Simulation summary

## trigonal Zn9Mn9N17 (P3m1, No. 156)
r²SCAN results
shear modulus: 96 GPa
Young's modulus: 249 GPa

## Al2GeTe2 (P-3m1)
r²SCAN+rVV10 results
shear modulus: 19 GPa
Young's modulus: 46 GPa

## rhombohedral CsSc4B6O2 (R-3m, No. 166)
r²SCAN+rVV10 results
shear modulus: 119 GPa
Young's modulus: 284 GPa

## triclinic ZnAl3SnP5 (P1, No. 1)
r²SCAN results
shear modulus: 48 GPa
Young's modulus: 121 GPa

## orthorhombic ordered Mg1.75Cd0.75Zn0.5As2 (Pmm2, No. 25)
r²SCAN results
shear modulus: 25 GPa
Young's modulus: 64 GPa

## hexagonal baria (BaO) (P6_3/mmc, No. 194)
r²SCAN+rVV10 results
shear modulus: 13 GPa
Young's modulus: 37 GPa
measured: BaO (rock salt, Fm-3m): shear modulus 36.7 GPa (280 K, adiabatic, Hill average of single-crystal constants, ultrasonic pulse)

## α-Ta5Si3 (I4/mcm)
r²SCAN results
shear modulus: 146 GPa
Young's modulus: 362 GPa

## hexagonal Ti4Ag2SiC2 (P6_3/mmc, No. 194)
r²SCAN results
shear modulus: 83 GPa
Young's modulus: 208 GPa

## monoclinic Li4Sr2CaSi2N6 (Cm, No. 8)
r²SCAN results
shear modulus: 53 GPa
Young's modulus: 129 GPa

## AlB2-type ScB2 (P6/mmm)
r²SCAN results
shear modulus: 204 GPa
Young's modulus: 455 GPa
measured: Young's modulus 480 GPa (experiment quoted from Levchenko et al.)

## rhombohedral Cu3NiTe8 (R-3, No. 148)
r²SCAN results
shear modulus: 27 GPa
Young's modulus: 70 GPa

## orthorhombic Zr3NbN4 (Cmmm, No. 65)
r²SCAN results
shear modulus: 160 GPa
Young's modulus: 402 GPa

## cubic FeNiSb6 (Pn-3, No. 201)
r²SCAN results
shear modulus: 62 GPa
Young's modulus: 151 GPa

## orthorhombic MoIr (Pmma, No. 51)
r²SCAN results
shear modulus: 185 GPa
Young's modulus: 469 GPa

## hexagonal Sc4SiN3 (P6_3/mmc, No. 194)
r²SCAN+rVV10 results
shear modulus: 127 GPa
Young's modulus: 304 GPa

## rock-salt hafnium(IV) carbide
r²SCAN+rVV10 results
shear modulus: 198 GPa
Young's modulus: 470 GPa
measured: shear modulus 186 GPa (average shear modulus), Young's modulus 464 GPa